Computed values

orthorhombic OsTi2O6 (No. 60) by DFT (r2SCAN) → elastic shear modulus 95 GPa, elastic modulus 252 GPa
rhombohedral VBiO3 (No. 161) by DFT (r2SCAN) → B0 125 GPa [measured: VBiO3 (Pm-3m): bulk modulus = 165 GPa (synchrotron powder XRD on decompression in a diamond anvil cell)]
TeI (P-3m1) by r²SCAN+D4 → crystal density 5.37 g cm⁻³ [measured: TeI (β, C2/m): density = 5.57 g/cm³ (single crystal, observed density, direct density measurement)]
hexagonal Fe2(TeO3)3 (ferric tellurite) (No. 176) by DFT (r2SCAN) → B0 30 GPa
tetragonal Ru4Sr3O16 (No. 81) by r²SCAN+U (remark: the magnetic order is undecided) → highest magnetic moment on any atom 0.81 Bohr magnetons, saturation magnetization 0.07 T, magnitude of the spin polarisation of the Fermi-level density of states 100 %, magnetic energy difference ΔE = E_other − EFM (lowest-energy other order) -2 meV per magnetic atom
tetragonal CoSn2 (cobalt distannide) (No. 140), (321) face by DFT (r2SCAN) → surface energy σ 0.8 J/m²
orthorhombic GaNaOS (No. 63) by r²SCAN+rVV10 → crystal density 3.56 g cm⁻³, crystal binding energy relative to isolated atoms 4.08 eV per atom
monoclinic InCsSbTe (No. 15) by r²SCAN+rVV10 → V/N 42 Å^3/atom
orthorhombic MnYNaO4 (No. 57) by DFT (r2SCAN) → elastic shear modulus 63 GPa, elastic modulus 161 GPa
alpha-bismuth trioxide (No. 14) by DFT (PBEsol) → average surface energy of the equilibrium crystal shape 0.40 J/m², dominant facet family's share of the equilibrium crystal shape (ECS) area 34 %, flatness of the Wulff construction 1.06, elongation of the equilibrium crystal habit 1.31, Wadell sphericity of the Wulff polyhedron 0.90, formation energy at a particle size of 5 nm -1.200 eV per atom
tetragonal RhMg4LiF12(100) (No. 109) by DFT (r2SCAN) → VBM depth below vacuum 7.2 eV
hexagonal WTeS (No. 186) by hybrid DFT (HSE06) → calculated smallest direct gap 1.90 eV, calculated Eg (with SOC) 1.08 eV